Simulation summary

| compound | symmetry | case | method | remark | result | expt. |
|---|---|---|---|---|---|---|
| orthorhombic CaSbBr | Fdd2, No. 43 | - | PET-MAD-S 1.6 (machine-learned potential) | - | lowest optical phonon frequency at Γ (imaginary shown as negative) -45.35 cm⁻¹ | - |
| monoclinic Lu₂Si₂O₇ (lutetium pyrosilicate) | C2/m, No. 12 | biaxially strained by +3% in the (001) plane, cell otherwise fixed | PBE | - | effective mass of electrons 0.45 m_0 | - |
| cubic PdPtMn₂ | F-43m, No. 216 | - | rSCAN | not the ground state; doubtful: it includes the strain energy of another functional's geometry | ΔEf -0.29 eV per atom | - |
| NbMo3S8 | Imm2 | -2.4% uniaxial strain along [100] | LDA | doubtful | average DOS within approximately ±0.4 eV of the Fermi level 0.245 states/eV per atom | - |
| CuAgCr2Ti2S8 | Imm2 | +3% uniaxial strain along [100] | CHGNet 0.3.0 (machine-learned potential) | - | volume per atom 18.6 Å^3/atom | - |
| tetragonal YAl₂InN₄ | I-4m2, No. 119 | - | MACE-MPA-0 (machine-learned potential) | - | volume per atom 11.5 Å^3/atom | - |
| SnGeSi2O8 | Imm2 | at 10 GPa | TPSS | - | volume per atom 9.1 Å^3/atom | - |
| orthorhombic Mg₂CrMoO₈ | Amm2, No. 38 | uniaxial ε_[100] = -2.25%, ε⊥ = 0 | LDA+U | - | E(ε) − E(0) 1.963 meV/atom; uniaxial stress (tension positive) -2.346 GPa | - |
| hexagonal AgGeN | P6₃mc, No. 186 | - | PW91 | doubtful | average DOS within approximately ±0.2 eV of the Fermi level 0.046 states/eV per atom | - |
| wurtzite aluminium phosphide | P6₃mc, No. 186 | uniaxial ε_[1-100] = +2%, ε⊥ = 0 | PET-OMAD-S (machine-learned potential) | - | E(ε) − E(0) 3.683 meV/atom; uniaxial stress (tension positive) 2.813 GPa | - |
| pyrite-type magnesium peroxide | - | - | PBE | - | calculated density 3.190 g cm⁻³; average nearest-neighbor distance 1.702 angstrom; lattice constant a 4.894 angstrom; smallest separation between any magnesium atom and another atom 2.105 angstrom | density 3.3 g/cm³; MgO2 (Pa-3): a = 4.839 Å (nanostructure, powder XRD matched to a JCPDF card) |
| orthorhombic ordered W₀.₇₅Mo₀.₂₅O₃ | Pmm2, No. 25 | - | PBEsol | doubtful | effective mass of electrons 0.23 m_0 | - |
| rhombohedral In₅AlN₆ | R3, No. 146 | - | PBE | - | volume per atom 14.9 Å^3/atom | - |
| 21R-SiC | R3m | +1.5% uniaxial strain along [1-100], other dimensions held | Tersoff (force field) | - | E(ε) − E(0) 3.635 meV/atom; uniaxial stress (tension positive) 7.624 GPa | - |
| rhombohedral TiCrCN | R3m, No. 160 | - | PBEsol | not the ground state; without LO-TO splitting | highest-frequency Γ mode without LO–TO splitting 695 cm⁻¹ | - |
| hexagonal VNbC₂ | P-6m2, No. 187 | - | MACE-MPA-0 (machine-learned potential) | doubtful: it relaxed to a cell whose proportions differ from the given one's by over 8% | volume per atom 10.2 Å^3/atom | - |